Experimentally, SnTe (Fm-3m) has a bulk modulus of 43.3 GPa (cubic, single crystal, 250 K, from single-crystal elastic constants). rock-salt SnTe (space group Fm-3m) was studied in r2SCAN+SOC, where its bulk elastic modulus equals 44 GPa.

Within GGA-PBE, Hg1 Mg1 Te4 Zn2 (space group P-4m2) is found to have an electron band mass of 0.07 mₑ.

Hf1 S5 Se1 Zr2 (space group P3m1) was studied in GGA-PBE, where its electron band mass equals 0.57 mₑ.

In the lab, Sb1 Sn1 (Fm-3m) shows a volume of 28.79 Å³/atom (diffraction). Sb1 Sn1 (space group P4/mmm) was studied in PET-MAD-S 1.6 (machine-learned potential), where its atomic volume equals 28.8 Å^3/atom.

As measured, Fe0.5Ni0.5 (alloy, Fm-3m) has an ordered moment of 2.6 μB (for Fe, neutron diffraction and magnetometry). Within AM05, FeNi (space group Pm-3m) is found to have a density of states within about 0.2 eV of the Fermi energy of 1.627 states/eV per atom, a Fermi velocity averaged over the Fermi surface of 2.530 10⁵ m/s, a spin polarisation near the Fermi level of -79.10 % and a highest spin magnetic moment among all atomic sites of 2.723 μ_B.

antiperovskite Sc3InN (space group Pm-3m) was studied in r²SCAN, where its density of states within about 0.2 eV of the Fermi energy equals 0.474 states/eV per atom.

Ga1 N3 Sc2 (space group I4/mmm) (-3.6% uniaxial deformation along [001]) was studied in PET-OMat-S (machine-learned potential), where its lowest zone-center optical phonon frequency (negative if imaginary) equals -125.5 cm-1.

Hf1 O8 Ti2 W1 (space group C222) (+1% (001) biaxial strain) was studied in GGA-PBEsol, where its longest Ti–X distance (X = first-shell neighbor) equals 2.038 Å and its ε⊥ (normal to the (001) plane) equals -1.233 %.

Within DFT-LDA, an isolated sheet of Cl1 Sc1 Te1 (uniaxial strain of +3.6% in the sheet plane, transverse to the shortest primitive vector) is found to have a unit-cell edge length a of 4.253 Å, a cell parameter along the b axis of 6.145 Å, a mean nearest-neighbour (NN) spacing of 2.414 Å, a height difference Δz between the highest and lowest atoms of 5.543 Å, a minimum first-shell coordination distance d_min of Te of 2.776 Å and a longest Te–X distance (X = first-shell neighbor) of 2.787 Å.

Within GFN1-xTB (tight binding), Mo1 S7 Se1 W3 (space group P3m1) (-0.5% uniaxial deformation along [1-100]) is found to have an atomic volume of 17.3 Å^3/atom.

Within PET-OMat-S (machine-learned potential), SrCaAsCl (space group Pmmm) is found to have a formation energy per atom of -1.65 eV per atom.

Lu1 O4 Sb1 (space group P2_12_12) was studied in GGA-PBE, where its polycrystalline transverse sound velocity equals 2.803 km/s and its Debye temperature from elastic constants equals 398.5 K.

Within WC, Ag1 Al2 Co1 (space group P4/mmm) (ISPIN = 1) (remark: doubtful: it includes the strain energy of another functional's geometry) is found to have an energy relative to the ferromagnetically initialized state of 23.35 meV per Co atom.

Ca1 O6 Ru2 Sr1 (space group I-42m) (under biaxial strain of +3% in the (100) plane, other dimensions fixed) was studied in GGA-PBE, where its total magnetic moment per atom equals 0.40 Bohr magnetons per atom.

Ba2 O6 Sn1 Ti1 (space group P4/mmm) (+1% uniaxial deformation along [001]) was studied in GGA-PBE, where its strain-induced change in total energy equals 0.840 meV per atom and its uniaxial stress (tension positive) equals 2.011 GPa.

B1 O4 P1 (space group P1) was studied in revPBE+D3(BJ) (remark: doubtful: it includes the strain energy of another functional's geometry), where its ΔE relative to the P3121 configuration equals 87.81 meV per atom.

Hf1 N1 (space group P6_3/mmc) was studied in DFT-LDA (remark: doubtful), where its Fermi velocity averaged over the Fermi surface equals 5.041 10⁵ m/s.

Fe4 S1 Te3 (space group I4mm) (at p = 12 GPa) was studied in PBE+D3(BJ), where its total magnetic moment per atom equals 0.91 Bohr magnetons per atom.

Li3Au (space group Fm-3m) was studied in GGA-PBEsol, where its density ρ equals 6.039 g/cm^3.

B2 AgZn (under biaxial strain of -2.25% in the (001) plane, other dimensions fixed) was studied in GGA-PBE (remark: doubtful), where its strain-induced change in total energy equals 10.42 meV per atom.

Within optB88-vdW, tetragonal Mo5Si3 (space group I4/mcm) is found to have a density of states within about 0.4 eV of the Fermi energy of 0.893 states/eV per atom.

Si4 W3 Zr1 (space group Pmm2) was studied in PET-OMat-S (machine-learned potential) (remark: doubtful: it relaxed to a cell whose proportions differ from the given one's by over 8%; without LO-TO splitting), where its highest phonon wavenumber at q = 0 (without LO–TO splitting) equals 420 cm-1.

Within SevenNet-0 (machine-learned potential), As1 Ga2 P1 (space group P3m1) (keeping the In2PAs lattice) is found to have a lowest zone-center optical phonon frequency (negative if imaginary) of 52.74 cm-1.

Ge3 Ni4 Si1 (space group Pm) was studied in GGA-PBE, where its atomic volume equals 13.5 Å^3/atom.

Within DFT-LDA, Br8 Hf1 Ti1 (space group P2) is found to have a computed minimum direct energy gap of 1.757 eV.

Cd1 Co1 O6 Zn4 (space group R3) was studied in DFT-LDA, where its formation energy per atom equals -1.44 eV per atom.

C1 Si9 (space group I-4) was studied in GGA-PBEsol (remark: doubtful), where its low-frequency dielectric constant equals 14.9.

Within r²SCAN, D022 TaAl3 (+2% uniaxial deformation along [001]) is found to have a density of states within about 0.2 eV of the Fermi energy of 0.145 states/eV per atom.

Within WC, YLuO3 (space group R3c) is found to have a computed electronic band gap of 4.23 eV.

Cd3 O4 Zn1 (space group P-43m) (+1% (111) biaxial strain) was studied in GGA-PBE, where its unit-cell edge length a equals 5.027 Å, its density ρ equals 6.102 g/cm^3, its mean nearest-neighbour (NN) spacing equals 2.099 Å, its minimum first-shell coordination distance d_min of Zn equals 2.018 Å, its longest Zn–X distance (X = first-shell neighbor) equals 2.022 Å and its ε⊥ (normal to the (111) plane) equals -1.016 %.

Within PET-OMat-S+D3(BJ) (machine-learned potential), As1 Cl1 Mg2 (space group R3m) (+3% (0001) biaxial strain) is found to have an atomic volume of 26.1 Å^3/atom.

Within GGA-PBEsol, Cd1 O3 Si1 (space group C2/m) is found to have an average distance from the Si site to its 6 nearest neighbors of 1.835 Å.